r2SCAN meta-GGA predicts that HfZrB4 (P6/mmm) ((10-10) biaxial strain, ε = -2%) has a density of states within about 0.2 eV of the Fermi energy of 0.097 states/eV per atom, a strain energy per atom of 16.31 meV per atom and a half-trace of the in-plane stress tensor (compression negative) of -13.48 GPa.

DFT (PBEsol) predicts that SrRuO3 (I4/mcm) has a density of states within about 0.2 eV of the Fermi energy of 0.535 states/eV per atom, a spin polarization near EF of -21.09 % and a maximum local spin moment of 0.863 μ_B. Experiment gives SrRuO3 (Pnma) an ordered moment of 1.4 μB (for Ru, neutron powder diffraction).

optB88-vdW gives ZrNbSiGe (Pmmm) (-0.5% biaxial strain in the (100) plane) a density of states within about 0.2 eV of the Fermi energy of 0.581 states/eV per atom and a mean Fermi velocity ⟨vF⟩ of 5.264 10⁵ m/s.

OFR2 predicts that Sb2AgTe4 (P3m1) has a density of states within about 0.2 eV of the Fermi energy of 0.476 states/eV per atom.

WC gives Fe2PtNi5 (Cmmm) ((001) biaxial strain, ε∥ = +1.5%, ε⊥ = 0) a density of states within about 0.2 eV of the Fermi energy of 0.739 states/eV per atom, a spin polarization near EF of -58.06 % and a maximum local spin moment of 2.937 μ_B.

r2SCAN meta-GGA predicts that MnNi5 (P-62m) has a density of states within about 0.2 eV of the Fermi energy of 0.956 states/eV per atom, a spin polarization near EF of -68.91 %, a GH of 79.28 GPa, an E_VRH of 209.1 GPa, a single-crystal elastic constant C11 of 299.5 GPa and a single-crystal elastic constant C12 of 154.5 GPa.

LAK predicts that WAu3 (Pmmn) (+0.75% uniaxial strain along [010]) has a density of states within about 0.2 eV of the Fermi energy of 1.007 states/eV per atom.

DFT (PBEsol) predicts that Cu2RhAl3 (P4/mmm) has a density of states within about 0.2 eV of the Fermi energy of 0.351 states/eV per atom, a single-crystal elastic constant C11 of 155.6 GPa, a single-crystal elastic constant C12 of 159.3 GPa, a single-crystal elastic constant C13 of 131.5 GPa, a single-crystal elastic constant C33 of 207.1 GPa and a single-crystal elastic constant C44 of 100.6 GPa.

HSE06 hybrid DFT gives TaRu (P4/mmm) (-0.5% biaxial strain in the (100) plane) a density of states within about 0.2 eV of the Fermi energy of 0.651 states/eV per atom and a mean Fermi velocity ⟨vF⟩ of 7.750 10⁵ m/s.

r2SCAN meta-GGA predicts that InYAl (P-62m) (on the lattice of InYZn) has a density of states within about 0.2 eV of the Fermi energy of 0.538 states/eV per atom.

MS0 gives Pt4Ni2Pd3 (Immm) a density of states within about 0.2 eV of the Fermi energy of 0.864 states/eV per atom, a spin polarization near EF of -13.49 % and a maximum local spin moment of 1.296 μ_B.

WC gives Mn5Fe4Rh (P4/mmm) a density of states within about 0.2 eV of the Fermi energy of 1.085 states/eV per atom, a spin polarization near EF of 60.02 % and a maximum local spin moment of 2.565 μ_B.